[RPA@r²SCAN] FeRhF6 (R-3) (remark: doubtful: it includes the strain energy of another functional's geometry): formation energy = -2.03 eV per atom
[BLYP] CaHgF4 (calcium mercury fluoride) (P4/mmm, No. 123): formation energy = -3.15 eV per atom
[SCAN] SrNiF6 (strontium nickel fluoride) (R-3m, No. 166): formation energy = -2.78 eV per atom
[LAK] Cd2SiO4 (P-3m1, No. 164) (remark: doubtful: it includes the strain energy of another functional's geometry): formation energy = -2.09 eV per atom
[r2SCAN meta-GGA] orthorhombic PtSi: formation energy = -0.69 eV per atom [experimental value: formation enthalpy -120 kJ/mol (298.15 K)]
[vdW-DF-C09] In5NAs4 (Imm2, No. 44): formation energy = -0.12 eV per atom
[r2SCAN meta-GGA] LaPdZnSi2 (lanthanum palladium zinc silicide) (I-4m2, No. 119): formation energy = -0.80 eV per atom
[PET-OMAD-S (machine-learned potential)] Sr4Pd4Sb3As (Imm2): formation energy = -0.90 eV per atom